NaSc3Se4 (R-3m), (01-18) surface by r²SCAN+rVV10 => work function φ 3.21 eV
Y3HgTe2 (Immm, orthorhombic) by r²SCAN+rVV10 => elongation of the equilibrium crystal shape 1.02, flatness of the Wulff construction 1.03, area fraction of the dominant facet family in the Wulff shape 49 %, weighted surface energy γ̄ (Wulff shape) 0.803 J/m2, energy of formation of a 5 nm nanocrystal -1.055 eV/atom, sphericity of the equilibrium crystal shape 0.85
Sr2PtTiO6 (I4/m, tetragonal), Zn_i by r²SCAN, against HSE06's band edges => EC − ED 0.24 eV, distance of the deepest charge transition level from the closer band edge 0.24 eV
Ba4Ta2O9 (P63/m, hexagonal) by HSE06 (on a learned potential's structures, which DFT didn't relax again where its forces were small, with any size correction from that potential's own relaxations, and in HSE06's lattice) => copper interstitial migration energy along the most favorable pathway (HSE06) 1.579 eV
orthorhombic Y2TiO5 (Pnma) by HSE06 => total magnetic moment per atom 0.00 μB/atom
ordered AlSb0.75As0.25 (P-43m, cubic), Ge_Sb by r²SCAN+rVV10, against HSE06's band edges => acceptor ionization energy 0.11 eV, distance of the deepest charge transition level from the closer band edge 0.11 eV
yttrium scandium gallium garnet (Y3Sc2Ga3O12) by an estimate of Ce³⁺'s light (r²SCAN+U ΔSCF and a learned potential's force constants) => estimated ΔE_Stokes(Ce³⁺) 0.32 eV, estimated PL linewidth of each Ce(III) doublet component at T = 300 K 243 meV
ordered K0.5Na2.5P (Immm, orthorhombic) by r²SCAN+rVV10 => E_f -0.40 eV/atom
Ba3WN4 (Pbca), (021) surface by r²SCAN => surface energy per unit area 0.58 J/m2
La3Co (Pnma, orthorhombic), N_i by r²SCAN => N binding energy (one added atom) 2.89 eV, relaxation volume of one N interstitial -3.2 Å^3, change in total magnetic moment of the cell on adding one N atom -0.89 μB
AgPS (Pnma, orthorhombic) by G0W0 with spin-orbit coupling => calculated electronic band gap 1.00 eV
BaSm2Te4 (Pnma, orthorhombic) by r²SCAN => atomic volume 37.3 Å³/atom; vs lab value: volume = 36.07 Å³/atom (diffraction)
Bi3SbTe6 (R-3m, rhombohedral) by HSE06 => calculated Eg^dir 0.76 eV, bandgap calculated with spin–orbit coupling (SOC) 0.09 eV
Ca4HfN4 (P-1), (111) surface by r²SCAN => surface energy per unit area 1.22 J/m2
β-NaFeO2-type zinc germanium dinitride(100) by the study of adsorption in HSE06+D4 (starting from r²SCAN's structures) => O adsorption energy (HSE06+D4) 2.19 eV, S adsorption energy (HSE06+D4) -0.41 eV, E_ads(O) − E_ads(S) (HSE06+D4) 2.597 eV
Mg2Rh3Zn(100) (Cmmm, orthorhombic) by r²SCAN => surface energy per unit area 1.75 J/m2